{"formula": "copper germanium selenide(010) surface", "sg": "Cc", "case": "11.8 Å film", "xc": "SCAN", "ionization potential [eV]": 5.08}
{"formula": "Sc2Te3", "sg": "R-3m", "case": "sheet, 3 layers", "xc": "PBE+D3(BJ)", "ionization potential [eV]": 5.12}
{"formula": "ε-gallium telluride", "case": "two-dimensional (2D) nanosheet, 3 layers", "xc": "GGA-PBE", "ionization potential [eV]": 4.75, "experiment": "GaTe (C2/m): ionisation energy 4.95 eV"}
{"formula": "Ge3Sb6SeS2Te9", "case": "two-dimensional (2D) nanosheet", "xc": "GGA-PBEsol", "remark": "doubtful", "ionization potential [eV]": 4.94}
{"formula": "hessite (silver telluride)", "case": "(001) surface plane, 15.5 Å film", "xc": "RPBE", "ionization potential [eV]": 3.92}
{"formula": "SnBiSbS4", "sg": "R3m", "case": "two-dimensional (2D) nanosheet, 2 layers", "xc": "rev-vdW-DF2", "remark": "doubtful", "ionization potential [eV]": 6.08}
{"formula": "LaSO", "sg": "Cmce", "case": "(110) surface, 10.7 Å film", "xc": "HSE06@PBE", "ionization potential [eV]": 4.06}
{"formula": "TiO2-II", "sg": "Pbcn", "case": "(100) surface, 9.1 Å film", "xc": "revTPSS", "ionization potential [eV]": 7.79, "experiment": "TiO2 (phase not stated): ionisation energy 7.3 eV"}
{"formula": "Ga2PAs(11-20) surface", "sg": "P3m1", "case": "5.9 Å film", "xc": "PBE+D3(BJ)", "ionization potential [eV]": 5.44}
{"formula": "Be2YN2Br(11-20) surface", "sg": "P-6m2", "case": "6.3 Å film", "xc": "GGA-PBE", "remark": "doubtful: the cells may differ in a second way, such as a distortion that only some of them made, so their differences needn't come from the stated change", "ionization potential [eV]": 3.64}
{"formula": "cadmium metagermanate(11-20) surface", "sg": "R-3c", "case": "7.9 Å film", "xc": "r²SCAN", "ionization potential [eV]": 6.79}
{"formula": "ZrSiC2(11-20) surface", "sg": "R3m", "case": "6.6 Å film", "xc": "PBE+rVV10L", "ionization potential [eV]": 3.68}
{"formula": "ScBS3", "sg": "I-4m2", "case": "(100) surface, 3.4 Å film", "xc": "GGA-PBE", "ionization potential [eV]": 5.58}
{"formula": "PbSb2Te4", "sg": "R-3m", "case": "two-dimensional (2D) nanosheet, 2 layers", "xc": "DFT-LDA", "ionization potential [eV]": 5.04}
{"formula": "Mo2SSe3", "sg": "Pmn21", "case": "two-dimensional (2D) nanosheet, 1 layer", "xc": "rev-vdW-DF2", "remark": "doubtful", "ionization potential [eV]": 5.83}
{"formula": "BiSb3Se3Te3", "case": "neutral Se-site vacancy (VSe) (next to 2 Bi and 4 Sb) in a sheet, 20-atom cell", "xc": "PBEsol+D3(BJ)", "remark": "doubtful", "ionization potential [eV]": 4.42}
{"formula": "tin monosulfide(110) surface", "sg": "Pnma", "case": "9.4 Å film", "xc": "GGA-PBEsol", "ionization potential [eV]": 5.04, "experiment": "SnS (Pnma): ionisation energy 4.71 eV (single crystal, 300 K, XPS)"}
{"formula": "InN", "sg": "F-43m", "case": "(110) surface, 10.6 Å film", "xc": "PBE+D3", "ionization potential [eV]": 5.23}
{"formula": "AuSbTe2", "sg": "R3m", "case": "(11-20) surface, 4.2 Å film", "xc": "GGA-PBE", "ionization potential [eV]": 3.67}
{"formula": "GeSi5(100) surface", "sg": "Imm2", "case": "7.8 Å film, hydrogen-capped", "xc": "GGA-PBE", "ionization potential [eV]": 4.69}
{"formula": "Sb2S2BrI", "case": "Se dopant on an I site (SeI) in a sheet, 16.7% Se", "xc": "HSEsol", "ionization potential [eV]": 6.25}
{"formula": "zinc telluride(110) surface", "sg": "F-43m", "case": "8.7 Å film", "xc": "GGA-PBE", "ionization potential [eV]": 5.23, "experiment": "ionisation energy 5.75 eV ((110) face)"}
{"formula": "Cs2TiBrICl4(100) surface", "sg": "I4mm", "case": "7.4 Å film", "xc": "r²SCAN", "ionization potential [eV]": 6.55}
{"formula": "MoSeTe", "sg": "R3m", "case": "two-dimensional (2D) nanosheet, 3 layers", "xc": "PBE+D3(BJ)", "remark": "doubtful", "ionization potential [eV]": 3.54}
{"formula": "SnPb3O4", "sg": "I4mm", "case": "two-dimensional (2D) nanosheet, 2 layers", "xc": "rev-vdW-DF2", "remark": "doubtful", "ionization potential [eV]": 4.96}
{"formula": "SrAl2Si2", "case": "slab cut parallel to the (11-20) plane, about 8 Å thick (on the ordered crystal's own axes), with Ca for the outermost Sr", "xc": "GGA-PBE", "ionization potential [eV]": 4.14}
{"formula": "Sb2SSeTe", "case": "neutral S-site vacancy (VS) in a sheet, 35-atom cell", "xc": "GGA-PBE", "remark": "doubtful", "ionization potential [eV]": 4.99}
{"formula": "Al5AsSb4(11-20) surface", "sg": "R3m", "case": "4.3 Å film", "xc": "GGA-PBEsol", "ionization potential [eV]": 5.25}
{"formula": "silver nitrite", "sg": "Imm2", "case": "two-dimensional (2D) nanosheet, 2 layers", "xc": "optB86b-vdW", "ionization potential [eV]": 6.70}
{"formula": "In2Al3As5", "sg": "I-4m2", "case": "(100) surface, 8.3 Å film", "xc": "GGA-PBE", "ionization potential [eV]": 5.00}
{"formula": "beta-gallium nitride(110) surface", "case": "9.7 Å film", "xc": "PBE0@PBE", "ionization potential [eV]": 7.01, "experiment": "GaN (P63mc): ionisation energy 7.5 eV (p-type; sum of electron affinity and band gap)"}
{"formula": "tin dioxide(0001) surface", "sg": "P3221", "case": "6.3 Å film", "xc": "HSE", "ionization potential [eV]": 8.91, "experiment": "SnO2 (P42/mnm): ionisation energy 7.9 eV"}